Simulation summary

VFeF6 (R-3), -1% biaxial strain in the (0001) plane
functional: r2SCAN meta-GGA
magnetization M: 0.4 μ_B/atom

F$_4$Rb$_2$V (I4/mmm), under biaxial strain of -0.5% in the (001) plane
functional: HSE06 hybrid DFT
magnetization M: 0.0 μ_B/atom

FeRuScTi (F$\bar{4}$3m)
functional: r2SCAN meta-GGA
remark: doubtful
magnetization M: 0.2 μ_B/atom

ThCr2Si2-type Co$_2$LaP$_2$
functional: WC
magnetization M: 0.2 μ_B/atom
measured: net moment 0.184 μB/atom (at 2 K, from Arrott plots of the magnetisation, on a single crystal)